DFT results

Crystal  Symmetry  Case  Functional  Remark  Result  lab value
GaInN3Sc  C2/m  -  PBE  -  electron effective mass 0.21 m_0  -
Cd3MnTe4  Pmm2  -  PBE  doubtful: it includes the strain energy of another functional's geometry  formation enthalpy -0.27 eV atom⁻¹  -
Cr3MoO8  Cmmm  at 3 GPa  r2SCAN  -  near-Fermi-level density of states (DOS, window half-width ≈ 0.4 eV) 0.250 states/eV per atom; spin polarization P close to the Fermi level 92.58 %; largest local spin magnetic moment μ_spin 2.617 μ_B  -
O2Sb  P4_2/mnm  -  SCAN  -  near-Fermi-level density of states (DOS, window half-width ≈ 0.2 eV) 0.301 states/eV per atom  -
Ga2InO6Y  P-3m1  same cell size and shape as ScInGa2O6  PBEsol  -  theoretical lowest direct band-gap energy E_dir 2.574 eV  -
α-Ga4GeO8  -  +4.5% shear, axes [010] and [001]  r2SCAN  -  mean nearest-neighbour distance 1.851 Å; shortest O nearest-neighbour distance 1.822 Å; first-shell O bond distance (max.) 2.089 Å  -
GeOV2  Cmmm  -  PBEsol  -  unit-cell edge length a 5.103 Å; cell parameter along the b axis 7.322 Å; c 2.612 Å; density ρ 6.484 g/cc; mean nearest-neighbour distance 2.117 Å; shortest Ge nearest-neighbour distance 2.538 Å  -
W  -  -  r2SCAN  -  near-Fermi-level density of states (DOS, window half-width ≈ 0.2 eV) 0.392 states/eV per atom; mean Fermi velocity ⟨v_F⟩ 8.519 10⁵ m/s; directionally averaged bare plasma frequency 7.459 eV; direction-averaged ρλ 8.948 10⁻¹⁶ Ω m²  plasma energy 6.41 eV (Drude fit by eye to infrared optical constants); W (Im-3m): product of resistivity and mean free path 10.1 10⁻¹⁶ Ω m² (film, by Fuchs' model, Fuchs-Sondheimer fit of resistivity against thickness)
NbN  P63mc  -  PET-OMat-S (machine-learned potential)  -  average volume per atom 13.4 Å³ per atom  NbN (Fm-3m): volume 10.52 Å³/atom (diffraction)
N5Nb4V  I4/mmm  +3% equibiaxial strain in (100)  optB86b-vdW  -  magnetic moment per atom 0.14 Bohr magnetons per atom  -
Al2Ga2PSb3  Pm  +2.25% equibiaxial strain in (001)  PBEsol  -  frequency of the lowest Γ-point optical mode (negative values denote imaginary frequencies) 44.02 cm-1  -
stannite Cu2HgSe4Sn  I-42m  -  WC  -  formation enthalpy -0.22 eV atom⁻¹  -
ScTeCl  -  sheet  PBEsol  -  theoretical lowest direct band-gap energy E_dir 1.418 eV  -
Te5Zr  Cmcm  +3% strain applied along the [100] axis  PBE+D3(BJ)  -  first-shell Te bond distance (max.) 3.504 Å; mean lateral strain ε_lat -0.528 %  -
PtNi3Sn4  R3m  -  PBE  -  average volume per atom 17.8 Å³ per atom  -
Cu3TaSe3S  R3m  -  revPBE  -  average volume per atom 24.1 Å³ per atom  -